At the hybrid DFT (HSE06) level, SnGe4 (R3m) (remark: doubtful: the step to a band edge, which was taken from another method's bands, may not hold here) shows a theoretical band gap of 0.00 eV.

According to optB88-vdW, Ba2TiSnO6 (Amm2, no. 38) (uniaxial strain ε = +1.6% along [100]) has a volume of 14.3 Å³ per atom.

At the DFT (r2SCAN) level, K2SeBr6 (Fm-3m) shows a volume of 32.1 Å³ per atom. When K2SeBr6 (Fm-3m) is measured, the volume is 30.91 Å³/atom (diffraction).

According to DFT-PBEsol, FeCo2Pt3Ni2 (P4mm, no. 99) has a net magnetic moment of 1.06 μB per atom.

At the DFT-PBEsol level, open-framework Si (Si24) (Cmcm, no. 63) shows a shear modulus (Hill average) of 46.38 GPa, a Young's modulus (Hill average) of 117.0 GPa, a Poisson's ratio (Hill average) of 0.261, a Vickers hardness (empirical estimate) of 7.004 GPa and a longitudinal speed of sound in a polycrystal of 8.144 km/s. Experimentally, Si (Fd-3m) has a shear modulus of 64.1 GPa, a Young's modulus of 165 GPa (single crystal, whisker), a Poisson's ratio of 0.22 (polycrystal, polysilicon) and a longitudinal speed of sound of 8.43 km/s (approximate, anisotropic). Experimentally, Si (cubic, Fd-3m) has a Knoop hardness of 1150 kgf/mm² (298 K).

According to DFT-PBEsol, PtPdF8 (C2, no. 5) (remark: doubtful: the k-points may have missed a band edge, or a crossing of bands) has a mean electron effective mass of 3.63 electron masses.

At the rev-vdW-DF2 level, h-BN (P63/mmc, no. 194) ((0001) biaxial strain, ε = -1%) shows a mean electron effective mass of 0.52 electron masses.

At the DFT-PBEsol level, TiMoSi4 (Amm2) (+1.6% uniaxial strain along [100], other dimensions held) shows a mean distance to the nearest neighbour of 2.507 Å, a shortest distance from Si to its first shell of neighbours of 2.431 Å and a longest distance from Si to its first shell of neighbours of 2.788 Å.